Calculated properties

* hcp Pd (P63/mmc): DFT (PBEsol) density 12.10 g/cm³, mean distance to the nearest neighbour 2.720 Å, lattice constant a 2.720 Å, lattice constant c 4.559 Å, mean distance from the Pd site to its 12 nearest neighbours 2.744 Å [lab value: Pd (cubic, Fm-3m): density 12.02 g/cm³ (293 K)]
* tetragonal GeBiSbS₄ (#119): DFT-LDA density 5.564 g/cm³, mean distance to the nearest neighbour 2.685 Å, lattice constant a 5.450 Å, lattice constant c 10.68 Å, mean distance from the S site to its first shell of neighbours 2.718 Å
* B2 PdTi: DFT (PBE) density 8.011 g/cm³, mean distance to the nearest neighbour 2.749 Å, lattice constant a 3.174 Å, mean distance from the Pd site to its 8 nearest neighbours 2.749 Å [lab value: a = 3.18 Å (diffraction)]
* hexagonal ZrSiC₂ (#186): DFT (PBEsol) density 4.507 g/cm³, mean distance to the nearest neighbour 1.951 Å, lattice constant a 3.357 Å, lattice constant c 10.82 Å, mean distance from the Zr site to its 4 nearest neighbours 2.135 Å
* calcite-type nitrate of soda: DFT (PBE) density 2.153 g/cm³, mean distance to the nearest neighbour 1.503 Å, lattice constant a 5.163 Å, lattice constant c 17.04 Å, mean distance from the Na site to its 6 nearest neighbours 2.442 Å [lab value: density 2.26 g/cm³ (trigonal, single crystal), a = 5.07, c = 16.829 Å (soda niter (calcite type), 298 K, X-ray diffraction)]
* trigonal Mg₃SSeTe (#156): DFT (r2SCAN) density 3.167 g/cm³, mean distance to the nearest neighbour 2.562 Å, lattice constant a 4.271 Å, lattice constant c 20.68 Å, mean distance from the Mg site to its 4 nearest neighbours 2.611 Å
* triclinic Y₂LiNaS₄ (#1), Cm order: DFT (r2SCAN) density 3.256 g/cm³, mean distance to the nearest neighbour 2.680 Å
* L10 AuPd: DFT (r2SCAN) density 15.54 g/cm³, mean distance to the nearest neighbour 2.840 Å
* orthorhombic CuNiV (#44): DFT (PBEsol) density 8.430 g/cm³, mean distance to the nearest neighbour 2.484 Å, lattice constant a 2.502 Å, lattice constant b 3.627 Å, lattice constant c 7.517 Å, mean distance from the Cu site to its 12 nearest neighbours 2.525 Å
* NbTi2O6 (P-3m1): DFT (PBE) density 5.349 g/cm³, mean distance to the nearest neighbour 2.053 Å, lattice constant a 3.492 Å, lattice constant c 8.365 Å, mean distance from the Ti site to its 8 nearest neighbours 2.130 Å
* trigonal Hf₂SSeTe₂ (#156), P3m1 order with 10% unlike pairs: PBE+D3(BJ) density 7.779 g/cm³, mean distance to the nearest neighbour 2.707 Å, lattice constant a 3.760 Å, lattice constant c 25.21 Å
* stannite copper cadmium tin sulphide: DFT (PBEsol) density 4.867 g/cm³, mean distance to the nearest neighbour 2.334 Å, lattice constant a 5.537 Å, lattice constant c 10.83 Å, mean distance from the Cd site to its 4 nearest neighbours 2.527 Å [lab value: density 4.766 g/cm³ (tetragonal, X-ray density), a = 5.592 Å (tetragonal)]
* orthorhombic AlBAs₂ (#38): rev-vdW-DF2 density 3.590 g/cm³, mean distance to the nearest neighbour 2.062 Å, lattice constant a 3.708 Å, lattice constant c 6.604 Å, mean distance from the As site to its first shell of neighbours 2.024 Å
* tetragonal lanthanum oxide iodide (#129): DFT (PBEsol) density 6.018 g/cm³, mean distance to the nearest neighbour 2.731 Å, lattice constant a 4.112 Å, lattice constant c 9.198 Å, mean distance from the I site to its 13 nearest neighbours 3.780 Å [lab value: a = 4.144, c = 9.126 Å (PbFCl type)]
* trigonal GeBi₂Sb₂Se₇ (#156): rev-vdW-DF2 density 6.585 g/cm³, mean distance to the nearest neighbour 2.859 Å, lattice constant a 4.094 Å, lattice constant c 22.35 Å, mean distance from the Se site to its first shell of neighbours 2.927 Å
* trigonal PbSi₂C₂Sn (#156): DFT (PBEsol) density 6.634 g/cm³, mean distance to the nearest neighbour 2.193 Å, lattice constant a 3.313 Å, lattice constant c 21.39 Å, mean distance from the Pb site to its 4 nearest neighbours 2.979 Å
* Y3Sc4N7 (R-3m), R-3m order with 29% unlike pairs: DFT (r2SCAN) density 5.059 g/cm³, mean distance to the nearest neighbour 2.324 Å, lattice constant a 3.306 Å, lattice constant c 56.66 Å
* Hg4Se3S (P-43m), +1.2% biaxial strain in the (001) plane: DFT (PBEsol) density 7.871 g/cm³, mean distance to the nearest neighbour 2.605 Å, shortest distance from S to its first shell of neighbours 2.572 Å, longest distance from S to its first shell of neighbours 2.572 Å, strain normal to the (001) plane -1.856 %
* HfZr3O8 (C2/m): DFT (PBE) density 6.168 g/cm³, mean distance to the nearest neighbour 2.109 Å, lattice constant a 9.790 Å, lattice constant b 6.515 Å, lattice constant c 4.897 Å, β of the conventional cell 90.06 °
* orthorhombic tantalum(IV) oxide (#61): DFT (PBE) density 10.80 g/cm³, mean distance to the nearest neighbour 2.062 Å, lattice constant a 4.972 Å, lattice constant b 5.360 Å, lattice constant c 9.828 Å, shortest distance from Ta to another atom 2.037 Å [lab value: TaO2 (phase not stated): density 10 g/cm³ (tetragonal)]
* trigonal CrTiSe₂ (#164): DFT (PBE) density 5.884 g/cm³, mean distance to the nearest neighbour 2.630 Å, lattice constant c 6.229 Å, mean distance from the Se site to its 6 nearest neighbours 2.631 Å
* cubic Sc₃LaN₄ (#221), Imma order with 50% unlike pairs: DFT (PBE) density 5.045 g/cm³, mean distance to the nearest neighbour 2.385 Å, lattice constant a 4.770 Å
* rhombohedral zinc germanium dinitride (#160): PBE+D3(BJ) density 5.896 g/cm³, mean distance to the nearest neighbour 1.880 Å, lattice constant a 3.198 Å, lattice constant c 15.84 Å
* rock-salt germanium(II) selenide: DFT (PBE) density 5.568 g/cm³, mean distance to the nearest neighbour 2.827 Å, lattice constant a 5.655 Å, mean distance from the Ge site to its 6 nearest neighbours 2.827 Å [lab value: a = 5.73 Å (high-temperature cubic B1); GeSe (orthorhombic, Pnma): density 5.6 g/cm³ (298 K)]